C18H4Cl4N4S4 (P-1): theory against experiment

Volume
- calculated, HSE06+D3: 14.22 Å³/atom
- calculated, rVV10: 13.39 Å³/atom
- calculated, r2SCAN+D3(BJ): 13.5 Å³/atom
- calculated, r2SCAN+rVV10: 13.31 Å³/atom
- calculated, PET-MAD-S 1.6+D3(BJ) (machine-learned potential): 13.55 Å³/atom
- experiment: 13.47 Å³/atom (93 K, diffraction)